DFT results

CdN$_3$ (P2$_1$/c), at 12 GPa / rev-vdW-DF2 / volume: 12 Å³/atom
SrSe$_2$ (Pnnm) / DFT-LDA / volume: 31 Å³/atom
ordered ScAs$_{0.5}$Sb$_{0.5}$ (P4/mmm) / DFT (PBEsol) / volume: 22 Å³/atom
Sc$_3$Au$_2$Ag (P4/mmm) / r2SCAN meta-GGA / volume: 20 Å³/atom
C$_6$H$_6$N$_4$O$_2$ (P$\bar{1}$) / r²SCAN+D3(BJ) / volume: 9 Å³/atom; vs observed: volume = 9.31 Å³/atom (153 K, diffraction)
BaAu$_3$Cu$_2$ (P6/mmm) / DFT (PBEsol) / volume: 19 Å³/atom
A15 Mo$_3$Al (Pm$\bar{3}$n) / DFT-LDA / volume: 15 Å³/atom
PbSi5CGe5 (P3m1) / r2SCAN meta-GGA / volume: 21 Å³/atom
Sc$_2$RuCu (Fm$\bar{3}$m) / r2SCAN meta-GGA / volume: 17 Å³/atom
CrPtF$_6$ (P$\bar{1}$), spins alternating (001) planes / DFT (PBEsol) / volume: 12 Å³/atom
HfCuF$_6$ (R$\bar{3}$) / DFT (PBEsol) / volume: 15 Å³/atom
Ba$_2$MnP$_2$O$_8$ (C2/m) / DFT (PBEsol) / volume: 16 Å³/atom; vs observed: Ba2MnP2O8 (P21/c): volume = 14.89 Å³/atom (diffraction)
ordered Mg$_{0.4}$Cd$_{0.4}$Zn$_{0.2}$S (P1), P1 order with 50% unlike pairs / PET-OMAD-S+D3(BJ) (machine-learned potential) / volume: 22 Å³/atom
BaLaC (P4/nmm) / MACE-MPA-0 (machine-learned potential) / volume: 32 Å³/atom
CaAl$_2$Te$_4$ (P$\bar{4}$2m) / DFT (PBEsol) / volume: 36 Å³/atom
ordered LaP$_{0.2}$Sb$_{0.8}$ (I4/mmm), +1.2% biaxial strain in the (001) plane / r2SCAN meta-GGA / volume: 35 Å³/atom